formula  space group  case  theory  remark  result  measured
NbMo5Ir2  P-4m2, No. 115  -  PBEsol  -  mean density of states in a window of roughly ±0.2 eV centred on E_F 1.134 states/eV per atom; VRH shear modulus G 117.7 GPa; Hill-averaged Young's modulus 311.3 GPa; C11 532.3 GPa; C12 177.8 GPa; C13 175.0 GPa  -
Ag2CdI4 (silver cadmium iodide)  P-42m, No. 111  -  DD-PBE0  -  theoretical smallest direct gap 3.324 eV  -
Na4BaBi2  R-3m, No. 166  -  HSE06  -  theoretical band-gap energy 0.58 eV  -
CaZrO3 (calcium zirconate)  Cmcm, No. 63  -  MACE-MPA-0 (machine-learned potential)  -  VRH shear modulus G 57.05 GPa; Hill-averaged Young's modulus 149.5 GPa; Hill-averaged Poisson ratio 0.310; polycrystalline longitudinal sound velocity 6.758 km/s; transverse sound velocity v_t of the polycrystalline aggregate 3.546 km/s; θ_D from elastic constants 500.6 K  CaZrO3 (Pnma): Young's modulus = 180 GPa (ceramic)
LiSbO2  C2/c  -  PBEsol+D3(BJ)  doubtful: it includes the strain energy of another functional's geometry  formation energy -1.68 eV per atom  -
Al5N3As2  Cm  -  HSE06  doubtful  theoretical band-gap energy 0.22 eV  -
TaMoAs2  Imm2, No. 44  (100)-plane biaxial strain: +2%  PBEsol+DMFT  -  maximum long-time d-shell magnetic moment in the paramagnetic phase 0.081 μB; largest instantaneous d-electron local moment 1.759 μB; quasiparticle mass renormalisation 1.061  -
Si7C  I-42m  -  r²SCAN0  -  average volume per atom 16.9 Å^3/atom  -
TaNb2Sb3  I4_1md, No. 109  -  HSE06  -  average volume per atom 20.8 Å^3/atom  -
Hf2ZrWN4  P3m1, No. 156  -  LDA  -  mean density of states in a window of roughly ±0.2 eV centred on E_F 0.395 states/eV per atom  -
IrPtCuAl  F-43m  -  PBEsol  -  bulk resistivity at room temperature 5.6 μΩ-cm  -
ZrMoAl6  P4/mmm  -  PBEsol+DMFT  -  maximum long-time d-shell magnetic moment in the paramagnetic phase 0.257 μB; largest instantaneous d-electron local moment 1.714 μB; quasiparticle mass renormalisation 1.086  -
Mn5Si  Cmmm, No. 65  6 GPa  PBEsol  -  lattice parameter a 3.855 Å; unit-cell parameter b 8.355 Å; lattice constant c 3.860 Å; mass per unit volume 8.089 g/cm³; average nearest-neighbour interatomic distance 2.373 Å; shortest Mn–neighbor distance in the first coordination shell 2.366 Å  -
K3In2I5  C2/m, No. 12  -  LDA  -  formation energy -1.37 eV per atom  -
Hf2ZrVN4  Pmmm, No. 47  -  PBEsol  -  mean density of states in a window of roughly ±0.2 eV centred on E_F 0.439 states/eV per atom; spin polarisation in the vicinity of the Fermi level 18.49 %; highest spin magnetic moment among all atomic sites 1.105 μB  -
In2GaAlP4  P-4m2  -  PBEsol  -  theoretical smallest direct gap 1.259 eV  -
Fr2CuAgO4  Amm2, No. 38  -  r2SCAN  -  mass per unit volume 5.814 g/cm³; average nearest-neighbour interatomic distance 2.146 Å; lattice parameter a 5.729 Å; unit-cell parameter b 5.464 Å; lattice constant c 12.43 Å; avg. distance from Cu to its 4 NNs 1.829 Å  -
TeS2 (tellurium disulfide)  R-3m, No. 166  -  r²SCAN+D3(BJ)  -  average volume per atom 24.8 Å^3/atom  -
SrPdAs  P6_3/mmc, No. 194  -  HSE12s  -  average volume per atom 23.7 Å^3/atom  -
ScAlSi  I4/mmm, No. 139  -  r2SCAN  -  average volume per atom 17.2 Å^3/atom  -
ZrTeSeCl2  Cm, No. 8  -  rev-vdW-DF2  -  formation energy -1.35 eV per atom  -
wurtzite zinc oxide  P6_3mc, No. 186  -2.25% equibiaxial strain in (10-10), other strain components zero  LDA  -  theoretical band-gap energy 0.80 eV  unstrained ZnO (P63mc): band gap = 3.24 eV (powder, diffuse reflectance)
La3YO  Pm-3m, No. 221  0.5 GPa  optB88-vdW  -  theoretical band-gap energy 0.00 eV  -
NbRhIr2  P4/mmm  -  PBEsol  -  mean density of states in a window of roughly ±0.2 eV centred on E_F 0.418 states/eV per atom; average Fermi velocity 6.100 10⁵ m/s; VRH shear modulus G 203.1 GPa; Hill-averaged Young's modulus 504.8 GPa; C11 535.9 GPa; C12 213.5 GPa  -